Computed values

| compound | space group | system | method | remark | result | experimental value |
|---|---|---|---|---|---|---|
| half-Heusler LiAlSi | - | (110) biaxial strain, ε = +2% | DFT-r2SCAN | without LO-TO splitting | highest phonon wavenumber at q = 0 (without LO–TO splitting) 370 1/cm | - |
| rock-salt barium selenide | - | external pressure of 1.5 GPa | DFT-PBEsol | - | lattice parameter a 6.475 Å; mass density 5.292 g/cm³; mean nearest-neighbour distance 3.238 Å; smallest first-neighbour distance of selenium 3.238 Å; distance from selenium to the furthest atom in its first coordination sphere 3.238 Å; volumetric change -3.384 % | BaSe (cubic, Fm-3m) at ambient pressure: density 5.02 g/cm³ (298 K); BaSe (rock-salt, Fm-3m) at ambient pressure: a = 6.62 Å |
| CaGeN2 | R-3m, no. 166 | - | PET-OMat-S (machine-learned potential) | without LO-TO splitting | highest phonon wavenumber at q = 0 (without LO–TO splitting) 931 1/cm | - |
| Cu3VSe4 | I-43m | - | DFT-PBEsol | - | E_f 0.0 eV per atom | - |
| palladium monotelluride (PdTe) | P63/mmc, no. 194 | lattice fixed to that of ScTe | DFT-PBEsol | - | mean nearest-neighbour distance 2.908 Å; average distance from the Pd site to its 6 nearest neighbors 2.908 Å | - |
| ZrPtGe | F-43m, no. 216 | under uniaxial strain of -2% in the [110] direction | PW91 | - | average volume per atom 20 Å³ per atom | unstrained ZrPtGe (Pnma): volume 16.91 Å³/atom (295 K, diffraction) |
| HfTa2C3 | I4/mmm, no. 139 | - | DFT (LDA) | - | calculated E_g 0.0 eV | - |
| B2 ScCu | - | - | DFT-PBEsol | - | density of states within about 0.2 eV of the Fermi energy 0.670 states/eV per atom; mean carrier speed at the Fermi energy 4.945 10⁵ m/s; ħω_p (directional average) 5.246 eV; direction-averaged ρλ 9.513 10⁻¹⁶ Ω m² | - |
| zinc selenide (ZnSe) | - | (001) biaxial strain, ε = +1.5% | Stillinger-Weber (force field) | - | strain energy per atom 2.997 meV/atom; ⟨σ_∥⟩ (tension positive) 1.427 GPa | - |
| niobium carbide (NbC) | P63/mmc, no. 194 | - | DFT (LDA) | - | density of states within about 0.2 eV of the Fermi energy 0.501 states/eV per atom | - |
| CdSe | Fm-3m | - | rSCAN | - | average volume per atom 23 Å³ per atom | CdSe (P63mc): volume 28.05 Å³/atom (diffraction) |
| antifluorite rubidium sulfide | Fm-3m, no. 225 | - | DFT-PBEsol | - | modulus of rigidity (Hill average) 8.12 GPa; Young's modulus E in the Hill approximation 21.22 GPa; C11 32.07 GPa; C12 11.54 GPa; C44 6.93 GPa | - |